WC run on Zr4CN3 (space group Cmmm) finished: electronic DOS in a window of about ±0.2 eV centered on the Fermi energy = 0.300 states/eV per atom
DFT (PBEsol) run on Ti6Y2N (space group P-3m1) finished: volume per atom = 18.2 A^3/atom
DFT (PBEsol) run on AgCu3Al8 (space group C222) finished: volume per atom = 15.2 A^3/atom
BLYP run on Pt3Ni3Cd2 (space group Pmmm), spin-unpolarized finished: electronic DOS in a window of about ±0.2 eV centered on the Fermi energy = 1.229 states/eV per atom
DFT (PBEsol) run on Mg2Pb2SSe3 (space group P3m1) finished: harmonic average of the effective mass of holes over crystal directions = 0.950 m_0
hybrid DFT (HSE06) run on LiRhSe2 (space group P-3m1), under 4 GPa finished: calculated smallest direct gap = 1.550 eV
SCAN+rVV10 run on HfPtS2Se2 (space group Cm) finished: calculated Eg = 0.58 eV
DFT-LDA run on SnH7N3O3 (space group P2_1/c) finished: effective mass of electrons = 3.76 m_0
DFT (PBEsol) run on KNdSe2 (space group R-3m) (remark: not the ground state) finished: volume per atom = 29.8 A^3/atom
PET-OMat-S (machine-learned potential) run on NiPt3 (space group P4/nmm) finished: formation enthalpy = -0.02 eV/atom
DFT-LDA run on YIrAl6 (space group P4/mmm) finished: calculated Eg = 0.00 eV
OFR2 run on bcc Fe, +1% isotropic strain within the (110) plane finished: volume per atom = 11.0 A^3/atom [experimental value: unstrained Fe (Im-3m): volume = 11.70 Å³/atom (8 K, diffraction)]